Computed values

According to PBE, rock-salt AgF [Fm-3m] has a density of 6.684 g/cm³, an average nearest-neighbor distance of 2.507 Å, a lattice parameter a of 5.014 Å and an average nearest-neighbor distance at the 6-coordinate F site of 2.507 Å. Experiment gives it a density of 7.076 g/cm³ (293 K) and a = 4.92 Å (cF8). At the PBE level, Pd₂RuPtSi₈ [Pmm2] (fixed Co₂RuPtSi₈ cell) shows an average nearest-neighbor distance of 2.377 Å and an average nearest-neighbor distance at the 8-coordinate Pd site of 2.408 Å. At the PBEsol level, PtCu₄Al₂ [R3m] ([0001] axis strained uniaxially by -0.8%) shows a strain averaged over the two transverse directions of 0.239 %. According to r²SCAN, Ba2GaTaO6 [Fm-3m] has an atomic volume of 13.1 Å^3/atom. At the PBEsol level, CaSi6N8 [Imm2] shows a density of 3.021 g/cm³, an average nearest-neighbor distance of 1.763 Å, a lattice parameter a of 7.918 Å, a b lattice parameter of 9.248 Å, a lattice constant c of 4.814 Å and an average nearest-neighbor distance at the 2-coordinate Ca site of 2.367 Å. According to SevenNet-0 (machine-learned potential), Sn3SiO8 [R-3] has a G_Hill of 105.2 GPa, a polycrystalline Young's modulus (Hill) of 271.6 GPa, a C11 of 394.2 GPa, a C12 of 166.7 GPa, a C13 of 106.2 GPa and a C33 of 399.1 GPa. According to WC, SnGeO₄ [Cmmm] (+1.5% shear deformation between [010] and [001]) has a calculated band gap of 0.55 eV. According to PBE, YCr3FeC [P6/mmm] has a largest local magnetic moment (spin contribution) of 1.790 μB. At the PET-OMat-S+D3(BJ) (machine-learned potential) level, In2AlSbAs2 [P3m1] (-0.8% biaxial strain in the (0001) plane) shows an E_strained − E_unstrained of 1.104 meV/atom and a mean in-plane normal stress in the tension-positive convention of -0.794 GPa. According to WC, InGaSb2 [P3m1] (+2% biaxial strain in the (0001) plane) has an atomic volume of 33.1 Å^3/atom. According to RPBE, a sheet of CrSnTe₃ has a largest local magnetic moment (spin contribution) of 2.827 μB. According to WC, CoPtNi [P3m1] has a density of states within about 0.2 eV of the Fermi energy of 1.142 states/eV per atom, a mean Fermi velocity ⟨vF⟩ of 3.366 10⁵ m/s, a spin polarization near the Fermi level of -69.15 % and a largest local magnetic moment (spin contribution) of 1.831 μB. At the r²SCAN level, ScIn2GaO6 [R3] (remark: doubtful: it includes the strain energy of another functional's geometry) shows an E_f of -2.36 eV per atom. At the GFN1-xTB (tight binding) level, 21R-SiC shows a ΔE (vs. P63mc phase) of -2.02 meV/atom. At the PET-MAD-S 1.6 (machine-learned potential) level, In₃GaTe₄ [I422] (+1.5% equibiaxial strain in (110)) shows an E_strained − E_unstrained of 2.251 meV/atom and a mean in-plane normal stress in the tension-positive convention of 0.711 GPa. At the r2SCAN+D3(BJ)-ATM level, K2S3 [Cmc21] (-3% biaxial strain in the (001) plane) shows a minimum optical phonon frequency ω_min at the Γ point (imaginary modes negative) of 62.47 cm^-1. According to AM05, In₁₀GaSn [C2] has an E_f of 0.02 eV per atom. According to r2SCANh, argutite (GeO₂) has a calculated band gap of 3.29 eV. Measurements on it find a band gap of 4.68 eV (rutile). According to PBEsol, YSc₂InN₄ [I4/mmm] has a minimum optical phonon frequency ω_min at the Γ point (imaginary modes negative) of 116.4 cm^-1. According to PBEsol, BaSrHf₂O₆ [P4/mmm] (under 10 GPa) has an atomic volume of 13.4 Å^3/atom. At the HSE06 level, a sheet of WS₂ (+2% equibiaxial in-plane strain) shows a calculated minimum vertical band gap of 2.119 eV. According to HSEsol, SiGe [P3m1] has a calculated band gap of 0.94 eV. In experiments on Si0.5Ge0.5 (alloy, amorphous), the optical gap is 1.43 eV (film, hydrogenated a-Si,Ge:H, about 50 at.% Ge, magnetron sputtered, Tauc plot). According to r²SCAN, ZrNbN₂ [P4/mmm] (+3.6% equibiaxial strain in (001)) (remark: without LO-TO splitting) has a highest Γ-point phonon frequency of 516 cm^-1. According to PBEsol, Zn₄Te₃Se [P4̄3m] has an average electron effective mass of 0.09 m_0. At the PBE+D3(BJ) level, AlBN₂ [Amm2] shows a lattice parameter a of 6.743 Å, a b lattice parameter of 2.759 Å, a lattice constant c of 14.99 Å, a density of 2.350 g/cm³ and an average nearest-neighbor distance of 1.560 Å. According to PBE+U, CaV₄O₇ [C2/c] has an E_f of -2.58 eV per atom. At the PBE level, Mn₂HF [P4̄m2] (remark: doubtful) shows a largest local magnetic moment (spin contribution) of 2.965 μB. At the PBEsol level, a sheet of MnPTe3 (+1.5% biaxial strain in its plane) shows a density of states within about 0.2 eV of the Fermi energy of 0.758 states/eV per atom, a spin polarization near the Fermi level of -44.12 % and a largest local magnetic moment (spin contribution) of 1.719 μB. At the PBE level, SiO₂ [C2/c] (-0.75% equibiaxial strain in (001)) shows an atomic volume of 15.3 Å^3/atom. Measurements on unstrained SiO2 (C2/c) find a volume of 17.22 Å³/atom (diffraction). At the PBEsol level, cubic Ag₂O shows a lattice parameter a of 4.715 Å, a density of 7.342 g/cm³ and an average nearest-neighbor distance of 2.042 Å. Measurements on it find a = 4.74 Å (C3 (cuprite type), diffraction) and a density of 7.14 g/cm³ (298 K). According to PBE, CuFeSe2 [P3m1] (-0.75% biaxial strain in the (0001) plane) has an atomic volume of 21.4 Å^3/atom. Experiment gives unstrained CuFeSe2 (P-42c) a volume of 21.12 Å³/atom (diffraction). At the CHGNet 0.3.0 (machine-learned potential) level, Fe₇Ge₄ [P6̄m2] (+0.5% equibiaxial strain in (112̄0)) shows an atomic volume of 12.9 Å^3/atom.